Calculated properties

compound  symmetry  case  measured  functional  average volume per atom [A^3/atom]
scandium hafnium nitride Sc$_2$HfN  #71  -  -  DFT-PBEsol  17.5
Ta-Ir-Cu compound TaIrCu  #44  -  -  DFT-r2SCAN  14.5
BaAcO2I  I4mm  -  -  optB86b-vdW  26.5
c-BN  -  +2.4% biaxial strain in the (110) plane  unstrained BN (F-43m): volume 5.91 Å³/atom (diffraction)  DFT-r2SCAN  6.2
Pd-Al-In compound Pd$_9$AlIn$_2$  #71  +1.6% biaxial strain in the (001) plane  -  PET-MAD-S 1.6 (machine-learned potential)  15.7
Ag-Sc-Pd compound Ag$_2$ScPd$_2$  #12  -  -  WC  16.4
cesium titanium iodide Cs2TiI6  Fm-3m, #225  -  -  MS0  45.1
AsSeCl  #156  +1.5% biaxial strain in the (0001) plane  -  rVV10  25.1